Calculated properties

B3N2P [I-4m2, #119] by DFT-PBEsol → atomic volume 8 Å3/atom
galena (PbS) [Fm-3m, #225], -1.5% biaxial strain parallel to (111) by PET-MAD-S 1.6 (machine-learned potential) → atomic volume 26 Å3/atom; vs measured: unstrained PbS (Fm-3m): volume 25.91 Å³/atom (150 K, diffraction)
bcc Nb by DFT-r2SCAN → atomic volume 18 Å3/atom; vs measured: volume 18.56 Å³/atom (diffraction)
Rh-Al compound RhAl3 [P-6m2, #187] by vdW-DF2 → atomic volume 17 Å3/atom
zinc-blende GaSb [F-43m], -1.2% biaxial strain in the (001) plane by PBE+D3 → atomic volume 29 Å3/atom
Hf2NbC2N [P3m1, #156] by DFT-PBE → atomic volume 12 Å3/atom
cubic BAs by MACE-MPA-0 (machine-learned potential) → atomic volume 14 Å3/atom; vs measured: volume 13.63 Å³/atom (diffraction)
Ti2CS [P6_3/mmc, #194] by PET-OMat-S (machine-learned potential) → atomic volume 13 Å3/atom; vs measured: volume 12.49 Å³/atom (diffraction)
GaB2P3 [P3m1, #156] by DFT-r2SCAN → atomic volume 14 Å3/atom
diamond cubic Si by PW91 → atomic volume 20 Å3/atom; vs measured: volume 20.02 Å³/atom (298 K, diffraction)
Zr2TiN3 (zirconium titanium nitride) [P-3m1, #164] by DFT-r2SCAN → atomic volume 11 Å3/atom
Au [Fm-3m] by DFT-r2SCAN → atomic volume 18 Å3/atom; vs measured: volume 16.96 Å³/atom (diffraction)
CdSeO3 [R-3c, #167] by DFT-r2SCAN → atomic volume 15 Å3/atom; vs measured: CdSeO3 (Pnma): volume 13.43 Å³/atom (298 K, diffraction)
Li3As (lithium arsenide) [P6_3/mmc, #194] by DFT-PBE → atomic volume 16 Å3/atom; vs measured: volume 16.27 Å³/atom (diffraction)
half-Heusler LiZnAs by LAK → atomic volume 18 Å3/atom
L12 TiPd3, uniaxially strained by +1.6% along [001] by MEAM (force field) → atomic volume 15 Å3/atom; vs measured: unstrained TiPd3 (Pm-3m): volume 13.94 Å³/atom (diffraction)
hexagonal close-packed Mg by DFT-PBE → atomic volume 23 Å3/atom; vs measured: volume 23.79 Å³/atom (diffraction)
zinc-blende CdSe [F-43m, #216], uniaxially strained by -0.8% along [001] by rSCAN → atomic volume 29 Å3/atom; vs measured: unstrained CdSe (P63mc): volume 28.05 Å³/atom (diffraction)
zinc-blende InP, 3 GPa by vdW-DF-cx → atomic volume 25 Å3/atom; vs measured: InP (F-43m) at ambient pressure: volume 25.41 Å³/atom (diffraction)
LaTe (lanthanum telluride) [P6_3/mmc, #194] by MACE-MPA-0 (machine-learned potential) → atomic volume 35 Å3/atom; vs measured: LaTe (Fm-3m): volume 33.22 Å³/atom (diffraction)
hcp Re, +1.2% biaxial strain parallel to (0001) by DFT-r2SCAN → atomic volume 15 Å3/atom; vs measured: unstrained Re (P63/mmc): volume 14.71 Å³/atom (diffraction)
β-cristobalite SiO2 [I-42d], at 8 GPa by DFT (LDA) → atomic volume 11 Å3/atom; vs measured: SiO2 (P3221) at ambient pressure: volume 12.57 Å³/atom (diffraction)
L12 LaSn3 [Pm-3m, #221] by PET-OMAD-S (machine-learned potential) → atomic volume 27 Å3/atom; vs measured: volume 27.34 Å³/atom (diffraction)
OsSi (osmium silicide) [Pm-3m, #221] by PET-OMAD-S (machine-learned potential) → atomic volume 13 Å3/atom; vs measured: OsSi (P213): volume 13.22 Å³/atom (diffraction)